Simulation summary

| compound | symmetry | system | experiment | method | remark | highest optical phonon frequency at Γ [cm⁻¹] |
|---|---|---|---|---|---|---|
| MoSiC2 | P-4m2 | - | - | PBE | without LO-TO splitting | 701 |
| alpha-Sn | Fd-3m | - | Sn (alpha-Sn, diamond structure, Fd-3m): highest zone-centre phonon 197 cm⁻¹ (film, Raman spectroscopy) | r2SCAN | without LO-TO splitting | 191 |
| ZrTiSi₂ | Pmmn | - | - | PET-OMAD-S (machine-learned potential) | without LO-TO splitting | 398 |
| δ-WN | P-6m2 | +3.6% uniaxial strain along [1-100] | - | PBE | without LO-TO splitting | 455 |
| LiMg | P-6m2 | +1.5% biaxial strain in the (10-10) plane, other dimensions held | - | CHGNet 0.3.0 (machine-learned potential) | without LO-TO splitting | 252 |
| CoAl3 | Pm-3m | -1.2% uniaxial strain along [111] | - | EAM (force field) | without LO-TO splitting | 384 |
| P | - | sheet | - | PBEsol | without LO-TO splitting | 465 |
| anti-CdI2-type Ti₂O | - | -4.5% biaxial strain in the (0001) plane, other dimensions held | - | PBE | without LO-TO splitting | 549 |